With GFN1-xTB (tight binding), we obtain for wurtzite GaN (space group P6_3mc, no. 186) (at 6 GPa) an average volume per atom of 12.3 Å^3/atom. In experiments on GaN (P63mc) at ambient pressure, the volume is 11.52 Å³/atom (diffraction).